Calculations on CaPd2Si2 (I4/mmm, tetragonal) with GGA-PBE yield a volume of 17.7 Å³ per atom.

Calculations on B6N5As (R32, rhombohedral) with rev-vdW-DF2 yield a volume of 10.2 Å³ per atom.

With GGA-PBEsol, we obtain for Nb8As3P5 (Cm, monoclinic) (+1% biaxial strain in the (001) plane) a volume of 16.3 Å³ per atom.

Calculations on MnSeO4 (Pnma) with rev-vdW-DF2 (remark: not the ground state) yield a volume of 13.4 Å³ per atom. In the lab, it shows a volume of 13.39 Å³/atom (diffraction).

With GGA-PBE, we obtain for Ta2Nb4C3 (P-3m1, trigonal) a volume of 14.1 Å³ per atom.

With GGA-PBEsol, we obtain for Mn2Co2N (P4/mmm, tetragonal) a volume of 10.1 Å³ per atom.

Calculations on VW2Ge3Si3 (I4mm, tetragonal) with optB88-vdW yield a volume of 14.5 Å³ per atom.

With PBE+D3(BJ), we obtain for TaMoSe4 (Cm, monoclinic) (-2% biaxial strain in the (100) plane) a volume of 19.6 Å³ per atom.

With GGA-PBEsol, we obtain for ZrMoN2 (P-6m2) (+1.5% biaxial strain in the (0001) plane) a volume of 11.1 Å³ per atom.

Calculations on Ti6ZnSn (P-6m2) (+0.5% biaxial strain in the (11-20) plane) with PET-OMAD-S (machine-learned potential) yield a volume of 16.6 Å³ per atom.

With SCAN, we obtain for CdSe (cadmium selenide) (P3121, trigonal) a volume of 25.4 Å³ per atom. In experiments on CdSe (P63mc), the volume is 28.05 Å³/atom (diffraction).

Calculations on gray selenium (Se) (at 1 GPa) with PET-OMat-S+D3(BJ) (machine-learned potential) yield a volume of 24.3 Å³ per atom. Experimentally, Se (P3121) at ambient pressure has a volume of 27.26 Å³/atom (diffraction).

Calculations on TaNbRu5Pt (Pmm2, orthorhombic) (-3% biaxial strain in the (001) plane) with MACE-MPA-0 (machine-learned potential) yield a volume of 14.7 Å³ per atom.

With PET-OMAD-S (machine-learned potential), we obtain for Tl6Sb5Bi (P-4m2, tetragonal) a volume of 37.2 Å³ per atom.

Calculations on Ag2PbSnS4 (C2/m) (-0.8% uniaxial strain along [100]) with GGA-PBEsol yield a volume of 20.1 Å³ per atom.

Calculations on CsRbSiBrI5 (Imm2, orthorhombic) (+2.4% biaxial strain in the (001) plane) with GGA-PBEsol yield a volume of 39.4 Å³ per atom.

Calculations on Cu2InAlO4 (C2/m, monoclinic) (-1% biaxial strain in the (010) plane) with GGA-PBEsol yield a volume of 11.7 Å³ per atom.

With PET-OMat-S (machine-learned potential), we obtain for Li6InAuS4 (R-3, rhombohedral) a volume of 19.0 Å³ per atom.

Calculations on tetragonal thallium monoselenide with PET-OMAD-S (machine-learned potential) yield a volume of 27.5 Å³ per atom. Measurements on it find a volume of 28.02 Å³/atom (diffraction).

Calculations on MgGeO2 (Amm2, orthorhombic) with PET-OMat-S (machine-learned potential) yield a volume of 12.1 Å³ per atom.

Calculations on Sr2RhO2S2 (I4/mmm) with MACE-MPA-0 (machine-learned potential) yield a volume of 19.0 Å³ per atom.

With DFT-LDA, we obtain for Hf3S4Se2 (P-3m1, trigonal) (+1% biaxial strain in the (0001) plane) a volume of 21.8 Å³ per atom.

With PET-OMat-S (machine-learned potential), we obtain for Mn6GaAgN2 (Fm-3m, cubic) a volume of 12.2 Å³ per atom.

With GGA-PBE, we obtain for In3Al2P5 (R3m, rhombohedral) (+1.2% biaxial strain in the (0001) plane) a volume of 24.5 Å³ per atom.